Formula, Symmetry, Case, Method, Remark, Result, lab value
vacancy-ordered double perovskite cesium hexachloroplumbate(IV), -, "(110)-oriented surface, 11.5 Å thick layer", DFT (PBE), -, average nearest-neighbor distance 2.822 Å; z_max − z_min of the slab's atomic positions 11.14 Å; smallest interatomic separation 2.551 Å, -
Sn2SiGe3(11-20), No. 156, "film thickness: 4.2 Å, termination: H", DFT (PBEsol), -, centre-to-centre vertical distance between the film's highest and lowest atoms other than hydrogen 2.194 Å; d_min (non-H atoms only) 2.392 Å, -
Pt3PdSi4, No. 6, "neutral Pd vacancy (V_Pd), supercell size: 32 atoms", DFT (PBEsol), -, electronic density of states near the Fermi level (within about 0.4 eV) 0.259 states/eV per atom, -
CdO, Fm-3m, "(001) surface, 14.1 Å film", BLYP, doubtful: it includes the strain energy of another functional's geometry, surface energy σ 0.27 J/m2, "CdO (Fm-3m): mean surface energy 0.5 J/m² (rough surface enthalpy from heat of dissolution of powder, heat of solution calorimetry)"
CsInMoWO8, No. 156, "neutral Cs self-interstitial (Cs_i), supercell size: 36 atoms", DFT (PBE), -, max. displacement of host atoms 0.773 Å, -
L10 NiPt(110), No. 123, 15.4 Å thick layer, DFT (PBE), -, electronic density of states near the Fermi level (within about 0.2 eV) 1.530 states/eV per atom; near-E_F spin polarization -54.25 %; largest local magnetic moment (spin contribution) 0.801 Bohr magnetons, -
SnSi2O6, No. 5, -, rigid-ion Morse (force field), doubtful: it relaxed to a cell whose proportions differ from the given one's by over 8%, average volume per atom 14.8 Å³/atom, -
ordered TiCl1.5Br1.5, No. 8, -, PBE+D3(BJ), -, magnetic moment 0.25 μB per atom, -
ordered Sn0.25Si0.75, No. 160, "substitutional As impurity at the Si site (As_Si) (next to 3 Si and 1 Sn), biaxially strained by +3% in the (0001) plane ({111} in cubic notation), substituted fraction 1/21", DFT (PBEsol), -, substitution energy 0.13 eV, -
TaW(100), No. 65, 6.5 Å thick layer, DFT (PBE), -, electronic density of states near the Fermi level (within about 0.2 eV) 1.534 states/eV per atom, -
hexagonal ZIS, No. 186, "atomically thin sheet, layer count 1", r2SCAN+D3(BJ)-ATM, -, energy of cleavage 0.50 J/m2, -
CsKH2, R-3m, "Ba substituting for Cs, 1 in 7", PBE+D3, -, calculated largest E_g near the Fermi energy 2.369 eV; calculated gap between the highest occupied and lowest unoccupied levels 0.000 eV, -
Ni3Pb2S2, R-3m, -, RPBE, -, average volume per atom 19.4 Å³/atom, volume 17.51 Å³/atom (diffraction)
2H-tungsten disulphide, -, "atomically thin sheet, thickness of 2 layers", rev-vdW-DF2, -, electron affinity 4.14 eV, "WS2 (R3m): electron affinity 3.62 eV (film, 1 layer, inverse photoemission with UPS)"
LiCuClBr, No. 156, -, DFT (PBEsol), -, Voigt–Reuss–Hill shear modulus 9.07 GPa; aggregate Young's modulus Y (VRH) 25.17 GPa; second-order elastic constant C11 54.16 GPa; second-order elastic constant C12 33.86 GPa; second-order elastic constant C13 25.91 GPa, -
ZrSSe, No. 12, "substitutional Br impurity at the S site (Br_S), substitution level 1/12", PBE+D3(BJ), -, calculated largest E_g near the Fermi energy 0.494 eV; calculated gap between the highest occupied and lowest unoccupied levels 0.000 eV, "undoped ZrSSe (alloy, P-3m1): band gap 1.32 eV (optical absorption)"
Co2Ni3Si10, C2/m, "Pt substituting for Ni (site 2 of 2), 1 in 6", SevenNet-l3i5 (machine-learned potential), -, substitution energy -0.09 eV, -
PtAu3Ag, No. 1, -, DFT (PBE), doubtful: it includes the strain energy of another functional's geometry, "E_mix (ref. Au4Ag and Pt4Ag, both C2/m) 9.924 meV/atom", -
ordered Si0.5Sn0.5(001), No. 51, "film thickness: 12.2 Å, termination: H", rSCAN, -, VBM depth below vacuum 4.64 eV, -
orthorhombic germanium monosulfide, -, "atomically thin sheet, thickness of 2 layers", rev-vdW-DF2, -, energy of cleavage 0.51 J/m2, -
BFN, No. 25, -, RPBE, not the ground state, electronic density of states near the Fermi level (within about 0.4 eV) 0.193 states/eV per atom; near-E_F spin polarization -47.59 %; largest local magnetic moment (spin contribution) 3.490 Bohr magnetons, -
PtSnS, No. 198, -, MACE-MPA-0+D3(BJ) (machine-learned potential), -, formation energy -0.61 eV atom⁻¹, -
ordered In0.5Al0.5Sb(11-20), No. 156, 6.7 Å thick layer, rSCAN, -, electron affinity 4.50 eV, -
Hf2ZrSe6, No. 12, "atomically thin sheet, layer count 1", rev-vdW-DF2, -, electron affinity 5.26 eV, -
MgCd2PAs, No. 156, -, DFT (PBEsol), -, second-order elastic constant C44 22.19 GPa, -
VRh2Sn(100), No. 139, 6.0 Å thick layer, DFT (PBEsol), -, electronic density of states near the Fermi level (within about 0.2 eV) 1.145 states/eV per atom; near-E_F spin polarization 35.61 %; largest local magnetic moment (spin contribution) 1.968 Bohr magnetons, -
Hf2PtCu(110), No. 123, 9.4 Å thick layer, r2SCAN meta-GGA, -, E_vac − E_F 4.09 eV, -
Sn3Si8Ge, No. 157, -, DFT (PBEsol), -, formation energy 0.13 eV atom⁻¹, -
Bi3TeSe2, No. 156, "neutral Se vacancy (V_Se) (site 3 of 4), relative to the pure elements, supercell of 36 atoms", DFT-LDA, -, formation energy E_f 2.06 eV, -
ordered In0.5Ga0.25Al0.25N(11-20), No. 160, 6.7 Å thick layer, PET-MAD-S 1.6 (machine-learned potential), -, surface energy σ 1.47 J/m2, -
GeCrTe3, -, atomically thin sheet, DFT (PBEsol), -, electron affinity 4.69 eV, -
MoSSe, No. 164, "atomically thin sheet, thickness of 2 layers", MACE-MPA-0+D3(BJ) (machine-learned potential), -, energy of cleavage 0.51 J/m2, -